| Crystal | Symmetry | Case | observed | Method | Remark | Result |
|---|---|---|---|---|---|---|
| Cd₅S₅TeZn | #156 | - | - | r2SCAN meta-GGA | - | elastic stiffness constant C33 100.4 GPa; elastic stiffness constant C44 13.86 GPa; VRH Poisson's ratio 0.366; aggregate compressional wave velocity VP 4.043 km s⁻¹; transverse elastic wave velocity in the polycrystal 1.857 km s⁻¹; Debye temperature (elastic) 211.0 K |
| NiPt | #38 | - | NiPt (P4/mmm): formation enthalpy -19 kJ/mol (298 K, calorimetry) | GGA-PBEsol | - | enthalpy of formation -0.01 eV per atom |
| F₆PtTl₂ | #164 | - | - | GGA-PBEsol | - | average volume per atom 16.1 Å^3/atom |
| NbFeIr2 | P4/mmm | - | - | MACE-MPA-0 (machine-learned potential) | - | average volume per atom 14.5 Å^3/atom |
| Ag₂S₂SnTe | #36 | +0.5% uniaxial strain along [100] | - | AM05 | - | average volume per atom 26.7 Å^3/atom |
| IrMn₂O₄ | #10 | - | - | r2SCAN meta-GGA | - | average volume per atom 11.1 Å^3/atom |
| Fe₆GaTl | #123 | +1.5% biaxial strain in the (001) plane | - | GGA-PBEsol | - | cell length a 3.799 Å; unit cell dimension c 7.051 Å; volumetric mass density 9.941 g/cm3; average nearest-neighbor distance 2.550 Å; shortest Tl–neighbor distance in the first coordination shell 2.678 Å; distance from thallium to the furthest atom in its first coordination sphere 2.686 Å |
| ordered GaSe₀.₅S₀.₅ | #10 | +1% uniaxial strain along [010], other dimensions held | - | AK13 | - | mh* (harmonic average over directions) 0.839 mₑ |
| ordered Hf₀.₇₅Zr₀.₂₅S₀.₅Se₁.₅ | #156 | - | - | HSE06+D3(BJ) | - | theoretical minimum vertical band gap 1.776 eV |
| Cu₉NiPt₂ | #65 | +4.5% biaxial strain in the (001) plane | - | PET-OMat-S (machine-learned potential) | - | strain energy 15.24 meV/atom; half-trace of the in-plane stress tensor (compression negative) 3.566 GPa |
| LuYAsSb | R3m | - | - | GGA-PBEsol | - | Debye temperature (elastic) 277.5 K |
| InCu2Sb | P21/m | - | - | SG4 | doubtful: it includes the strain energy of another functional's geometry | enthalpy of formation 0.01 eV per atom |
| ClKO₂ | #63 | - | - | r2SCAN meta-GGA | - | theoretical minimum vertical band gap 3.397 eV |
| FeMnS3 | P21/m | - | - | GGA-PBEsol | - | net spin moment 0.68 μB/atom |
| Hf₂S₄Se₂V | #8 | - | - | r²SCAN+D3(BJ) | - | D(E) averaged from about 0.2 eV below to about 0.2 eV above EF 0.308 states/eV per atom; spin polarization near EF 76.79 %; highest spin moment of any atom 1.269 μB |
| CuNb₁₃O₃₃ | #12 | +4.5% biaxial strain in the (100) plane | - | GGA-PBEsol | - | strain energy 45.89 meV/atom; half-trace of the in-plane stress tensor (compression negative) 10.59 GPa |
| RhCu2Al4 | C2/m | - | - | r2SCAN meta-GGA | - | D(E) averaged from about 0.2 eV below to about 0.2 eV above EF 0.323 states/eV per atom |
| BaSe | P63/mmc | - | - | GGA-PBEsol | - | elastic stiffness constant C33 88.55 GPa; elastic stiffness constant C44 24.23 GPa; VRH Poisson's ratio 0.278; aggregate compressional wave velocity VP 3.575 km s⁻¹; transverse elastic wave velocity in the polycrystal 1.982 km s⁻¹; Debye temperature (elastic) 201.3 K |
| MnSe₃Ta | #11 | at 4 GPa | - | HSEsol | - | highest spin moment of any atom 4.025 μB |
| orthorhombic B₂Os | #59 | - | volume 9.14 Å³/atom (diffraction) | r2SCAN meta-GGA | - | average volume per atom 9.2 Å^3/atom |
| CrMg₃ | #139 | - | - | GGA-PBEsol | - | theoretical Eg 0.00 eV |
| CInSc₂Y | #123 | - | - | LAK | doubtful: it includes the strain energy of another functional's geometry | enthalpy of formation -0.70 eV per atom |
| Hg2SiSe4 | I-42m | on the lattice of Hg2SiS4 | - | SG4 | - | theoretical Eg 0.82 eV |
| InBi2Se4 | Pbam | - | - | HSE06 hybrid DFT | doubtful: it includes the strain energy of another functional's geometry | enthalpy of formation -0.33 eV per atom |
| TiSn3Se8 | - | sheet, +1.5% uniaxial strain in its plane, at right angles to a shortest lattice vector | - | HSE06 hybrid DFT | - | EA 5.74 eV |
| Cu₄Sb₄Sr | #87 | - | - | HSE06 hybrid DFT | - | enthalpy of formation -0.11 eV per atom |
| ZrSn2PtSe8 | P2/m | - | - | vdW-DF2 | - | average volume per atom 28.7 Å^3/atom |
| C₃N₄Zr₇ | #166 | -1.5% uniaxial strain along [11-20] | - | WC | - | theoretical Eg 0.00 eV |
| PbSnTi₄ | #187 | - | - | LAK | - | average volume per atom 19.2 Å^3/atom |
| CoRh₃Sc₂Sn₂ | #69 | +1.5% uniaxial strain along [100] | - | PET-OMat-S (machine-learned potential) | - | average volume per atom 16.6 Å^3/atom |
| AlMoNiTa | #216 | +0.75% uniaxial strain along [001] | - | SOGGA | - | average volume per atom 14.4 Å^3/atom |
| CoNi | Pnma | - | - | r2SCAN meta-GGA | - | average volume per atom 10.6 Å^3/atom |